Simulation summary

Calculations on Sc2GeO (space group P6_3/mmc, No. 194) with HSE06 (remark: without LO-TO splitting) yield a top zone-centre optical mode of 411 cm^-1.
With r²SCAN, we obtain for Mo2RuNi (space group Cmmm, No. 65) a formation energy of 0.05 eV atom⁻¹.
Calculations on CuAl (space group Pm-3m, No. 221) (+1.6% biaxial strain in the (001) plane) with LDA yield a lowest Γ-point phonon frequency excluding acoustic modes (imaginary reported as negative) of 254.1 cm^-1.
Calculations on GaAl4P5 (space group I-4m2, No. 119) with PBEsol yield a hole effective mass (harmonic mean over directions) of 0.318 m0, a modulus of rigidity (Hill average) of 47.11 GPa, a Young's modulus E in the Hill approximation of 119.6 GPa, an elastic constant C11 of 158.7 GPa and an elastic constant C12 of 35.92 GPa.
Measurements on ZrB2 (P6/mmm) find a volume of 10.18 Å³/atom (diffraction). With AM05, we obtain for AlB2-type zirconium boride a V/N of 10.0 Å3/atom.
Calculations on Sr3Ca3SnS8 (space group R-3m) with rev-vdW-DF2 yield a V/N of 26.5 Å3/atom.
With SCAN+rVV10, we obtain for Ca2Pd3Ga (space group R-3m, No. 166) a formation energy of -0.85 eV atom⁻¹.
With BEEF-vdW, we obtain for N2H8AtCl (space group F-43m, No. 216) (at 6 GPa) a V/N of 10.4 Å3/atom.
With HSE12+SOC, we obtain for Cd4ZnGa (space group P4/mmm, No. 123) a calculated E_gap of 0.00 eV.
Calculations on KLiS (space group P-6m2, No. 187) with DSH yield a calculated Eg (direct) of 4.758 eV.
With HSE06, we obtain for BeCd2Se3 (space group P3m1) a calculated E_gap of 1.88 eV.
Calculations on HgBe4STe4 (space group R3m, No. 160) with HSEsol yield a calculated E_gap of 1.04 eV.
With PBEsol, we obtain for HfMoSi (space group Ima2, No. 46) a longitudinal sound speed in the polycrystalline material of 5.705 km s⁻¹, an isotropic aggregate VS of 3.236 km s⁻¹ and a Debye characteristic temperature from elastic data of 424.8 K.
With HSE06, we obtain for Y2SiS (space group R-3m, No. 166) a V/N of 23.3 Å3/atom.
Calculations on NiCu4Sn (space group F-43m, No. 216) (on the lattice of AuCu4Sn) with HSE06 yield a calculated E_gap of 0.00 eV.
Calculations on In2GaAlSb4 (space group I-4) with PBEsol yield a calculated Eg (direct) of 0.160 eV.